At the rev-vdW-DF2 level, ZrHfSe2Te2 in No. 6 shows a DOS near EF (about ±0.2 eV) of 0.214 states/eV per atom.
According to r2SCAN, the point defect V_Si (q = 0) in Cd2SiGeAs4 in No. 82 (simulation box of 32 atoms) has an average outward relaxation of the first-neighbor shell around the defect of -0.554 Å and a largest host-atom relaxation distance of 0.632 Å.
At the revPBE level, MnKS2 in No. 15 shows a largest local spin magnetic moment μ_spin of 1.792 μB.
According to PBE, the point defect Cl_S (next to 3 Zn) in a sheet of In2ZnS4 (site fraction 1/16) (remark: doubtful: the moment doesn't fit the electron count, so bands are partly filled on this k-mesh) has a net spin magnetization integrated over the cell of 0.556 μB and a largest local spin magnetic moment μ_spin of 0.040 μB.
According to LDA, the (1 0 0) surface of Ti2SiGe in No. 31 (thickness t = 3.7 Å) has a DOS near EF (about ±0.2 eV) of 0.985 states/eV per atom.
According to r2SCAN, the (1 0 0) surface of SnRh2Ir in No. 139 (thickness t = 5.9 Å) has a DOS near EF (about ±0.2 eV) of 0.811 states/eV per atom.
According to PBEsol, a film with its surfaces parallel to the (001) planes of CrB (roughly 7 angstroms thick) (remark: doubtful) has a DOS near EF (about ±0.2 eV) of 1.012 states/eV per atom.
At the r2SCAN+rVV10 level, TiHfN2 in No. 10 shows a DOS near EF (about ±0.4 eV) of 0.406 states/eV per atom.
According to GFN1-xTB (tight binding), the point defect Bi_Ge in simple cubic Ge (site fraction 1/32) has a DOS near EF (about ±0.4 eV) of 0.493 states/eV per atom.
At the r2SCAN level, AuCu4Al5 in Cm shows a cell parameter a of 12.16 Å, a lattice parameter b of 4.113 Å, a lattice constant c of 7.048 Å, a ρ of 6.748 g cm⁻³, a nearest-neighbor distance averaged over all atoms of 2.464 Å and an interaxial angle β in the conventional cell of 125.1 deg.
According to PET-OMAD-S (machine-learned potential), the (0001) surface of beta-Si3N4 (thickness t = 5.8 Å) has an E_surf of 2.75 J/m². In the lab, Si3N4 (phase not stated) shows a mean surface energy of 1.8 J/m² (powder, clean, not oxidised).
According to LDA, the point defect V_O (q = 0) (site 6 of 6) in ZnHgSeSO8 in No. 6 (24 atoms per supercell, pure elements as reference) (remark: doubtful: it includes the strain energy of another functional's geometry) has a formation enthalpy of 1.06 eV.
At the PBE level, the (1 1 0) surface of CoFeBeSi in No. 216 (thickness t = 7.5 Å) (remark: doubtful) shows an electron work function of 4.59 eV.
At the r2SCAN+rVV10 level, the (0 0 1) surface of VTi2N3 in No. 139 (thickness t = 12.5 Å) shows an electron work function of 3.13 eV.
At the PBE0@PBE level, SnCdSiGeO7 in No. 1 shows a calculated band gap of 4.90 eV.
At the HSE06 level, the (1 1 0) surface of zincblende GaSb (thickness t = 4.3 Å) shows a VBM depth below vacuum of 5.21 eV. When it is measured, the ionisation energy is 4.76 eV (single crystal, (110) face, photoelectric threshold).
At the PET-OMat-S (machine-learned potential) level, ZrHfN2 in No. 187 shows a cell volume per atom of 11.9 Å3/atom.
At the PBE level, the (0 1 0) surface of SnPb2S2Se in No. 8 (thickness t = 6.4 Å) shows a VBM depth below vacuum of 4.48 eV.
According to PBEsol+D3(BJ), the point defect P_Se in trigonal Se in No. 152 (site fraction 1/27) has a calculated largest energy gap near the Fermi level of 0.406 eV and a calculated HOMO-LUMO gap of 0.000 eV. In experiments on undoped Se (grey (trigonal), P3121), the band gap is 1.8 eV.
At the PET-OMat-S (machine-learned potential) level, the (1 1 0) surface of ZrGeSi in No. 22 (thickness t = 4.4 Å) shows an E_surf of 1.32 J/m².
At the HSEsol level, the (1 0 0) surface of Hf2LaKO6 in No. 44 (thickness t = 8.8 Å) (remark: doubtful: the cells may differ in a second way, such as a distortion that only some of them made, so their differences needn't come from the stated change) shows a calculated band gap of 5.20 eV.
At the PBEsol level, the point defect V_N (q = 0) (next to 6 Ti) in SnTi2CN2 in No. 156 (simulation box of 24 atoms) shows an average outward relaxation of the first-neighbor shell around the defect of 0.083 Å and a largest host-atom relaxation distance of 0.093 Å.
According to HSE06@PBE, the (1 0 0) surface of Ge4Si in No. 12 (11.4 Å slab, dangling bonds saturated with H) has a calculated Eg (direct) of 1.758 eV. Measurements on Si0.2Ge0.8 (hexagonal (lonsdaleite, 2H) random alloy, P63/mmc) find a band gap of 0.57 eV (nanostructure, 4 K, photoluminescence).
According to PBEsol, the point defect Zr_Hf (q = 0) in Nb2Zr3HfN6 in No. 187 (simulation box of 48 atoms) has a DOS near EF (about ±0.4 eV) of 0.349 states/eV per atom.